compound & space group & case & functional & cell volume per atom [Å^3/atom] & experiment \\
\hline
Mg3SeTe2 & P3m1, trigonal & - & r2SCAN meta-GGA & 31.1 & - \\
SnSiO4 & Fmmm, orthorhombic & pressurized to 6 GPa & GGA-PBE & 22.0 & - \\
V3Hf2N5 & R-3m, rhombohedral & biaxially strained by +1.6% in the (0001) plane & GGA-PBEsol & 9.8 & - \\
TlLi & Fd-3m, cubic & - & AM05 & 22.1 & TlLi (Pm-3m): volume 20.27 Å³/atom (diffraction) \\
In2Al3As5 & R3m & - & PET-OMat-S (machine-learned potential) & 25.8 & - \\
MoTi2N3 & P-3m1, trigonal & - & GGA-PBE & 9.8 & - \\
hexagonal molybdenum monophosphide & - & - & GGA-PBEsol & 14.1 & volume 14.35 Å³/atom (diffraction) \\
Zr5Hf3N8 & P-6m2, hexagonal & uniaxial [0001] strain of +0.75% & DFT-LDA & 11.5 & - \\